First-principles data

Heusler InAg2Li (Fm-3m, No. 225)
functional: HISS
mean density of states in a window of roughly ±0.2 eV centred on EF: 0.239 states/eV per atom
mean magnitude of the group velocity on the Fermi surface: 14.62 10⁵ m/s

InPdAu2Sb (P3m1, No. 156)
functional: GGA-PBEsol
mean density of states in a window of roughly ±0.2 eV centred on EF: 0.419 states/eV per atom
C11: 113.0 GPa
C12: 91.64 GPa
C13: 96.17 GPa
C33: 103.5 GPa
C44: 34.43 GPa

La4Al4SeS (C2/m)
functional: r²SCAN+rVV10
atomic volume: 26.1 Å³ per atom

AlIn3AsP3 (Pmm2, No. 25)
functional: HSE
calculated minimum direct energy gap: 1.675 eV

Cu3Au5 (P4/mmm, No. 123)
functional: r²SCAN
intrinsic resistivity at 300 K: 3.6 μΩ cm

GaAl2Cr6C3 (C2/m, No. 12)
functional: rev-vdW-DF2
magnetic moment per atom: 0.34 μB per atom

BeMgCsBr5 (P1, No. 1)
functional: PET-MAD-S 1.6 (machine-learned potential)
atomic volume: 33.2 Å³ per atom

Pt2Mo (Immm, No. 71), -1.6% biaxial strain parallel to (100)
functional: HISS
atomic volume: 14.5 Å³ per atom
measured: unstrained Pt2Mo (Immm): volume = 14.77 Å³/atom (diffraction)

GaAl2P3 (P3m1), +2% uniaxial strain along [0001]
functional: GW (G₀W₀@PBE)
calculated energy gap: 2.10 eV

Ca2RbCsP2 (P4mm, No. 99)
functional: PET-OMat-S (machine-learned potential)
remark: without LO-TO splitting
highest Γ-point phonon frequency: 234 cm-1

Rb3CsH4Se4 (P1, No. 1), under uniaxial strain of -1% in the [100] direction
functional: r²SCAN
total energy per atom referenced to zero strain: 0.285 meV atom⁻¹
uniaxial normal stress (compression negative): -0.303 GPa

Mn2PdGe (P4/mmm)
functional: MS-B86bl
magnetic moment per atom: 1.95 μB per atom

Al5C3N (P63mc, No. 186), +3% biaxial strain parallel to (10-10)
functional: r²SCAN
atomic volume: 11.8 Å³ per atom
measured: unstrained Al5C3N (P63mc): volume = 11.22 Å³/atom (diffraction)

CuSrH3 (Cmc21, No. 36), pressure: 10 GPa
functional: GGA-PBEsol
static k value: 11.7

Cd3SSe2 (P31m, No. 157)
functional: PET-MAD-S 1.6 (machine-learned potential)
isotropic average of the lattice thermal conductivity tensor at room temperature: 6.071 W/m·K
κL perpendicular to c at room temperature: 5.880 W/m·K
κL along the c axis at room temperature: 6.452 W/m·K
mean κ_lat of the monoisotopic crystal at room temperature: 6.215 W/m·K

CuCd2GaS4 (I-4)
functional: LDA
atomic volume: 20.7 Å³ per atom

NiWTi2 (P4/mmm, No. 123)
functional: r²SCAN
remark: without LO-TO splitting
highest Γ-point phonon frequency: 303 cm-1

Ge3Si (P3m1, No. 156)
functional: PET-MAD-S 1.6 (machine-learned potential)
atomic volume: 22.1 Å³ per atom

Y4Ca2SO7 (R3m, No. 160), constrained to the Ca2In4SO7 lattice
functional: WC
calculated minimum direct energy gap: 3.239 eV

TaKF6 (P42/mcm, No. 132), constrained to the AgTaF6 lattice
functional: evGW0@PBEsol
calculated minimum direct energy gap: 11.65 eV

CoAgCuBr4 (I-4, No. 82), under uniaxial strain of -1.5% in the [110] direction
functional: LDA+U
calculated energy gap: 1.76 eV

Na2LaScSeS3 (Pm), +2% biaxial strain in the (010) plane
functional: r²SCAN50
atomic volume: 24.1 Å³ per atom

rock salt NaF, -1.5% biaxial strain parallel to (111)
functional: LDA (VWN)
calculated energy gap: 6.23 eV
measured: unstrained NaF (Fm-3m): band gap = 11.5 eV (approximate)

Al2CuKSe4 (I-4, No. 82)
functional: GGA-PBEsol
atomic volume: 24.7 Å³ per atom

chalcopyrite SnCdAs2 (I-42d, No. 122), -1.5% biaxial strain parallel to (100)
functional: PET-OMat-S (machine-learned potential)
atomic volume: 29.2 Å³ per atom

AgNi2V (P4/mmm, No. 123)
functional: MACE-MPA-0 (machine-learned potential)
min. optical phonon freq. at Γ (imag. as negative): 88.65 cm-1

2Ha-TaSe2, under uniaxial strain of +1.6% in the [1-100] direction
functional: TM
mean density of states in a window of roughly ±0.2 eV centred on EF: 0.808 states/eV per atom

MoTa2CB2 (Pm, No. 6)
functional: MACE-MPA-0 (machine-learned potential)
min. optical phonon freq. at Γ (imag. as negative): 85.58 cm-1

TaS (R-3m)
functional: r²SCAN
min. optical phonon freq. at Γ (imag. as negative): 89.65 cm-1

SrCa5S2Se4 (C2/m)
functional: revTPSS
remark: doubtful: it includes the strain energy of another functional's geometry
ΔEf: -2.18 eV/atom

ScAg2Zn (Fm-3m)
functional: HISS
remark: without LO-TO splitting
highest Γ-point phonon frequency: 223 cm-1

Au6PdCd (I4/mmm, No. 139)
functional: GGA-PBEsol
min. optical phonon freq. at Γ (imag. as negative): 55.31 cm-1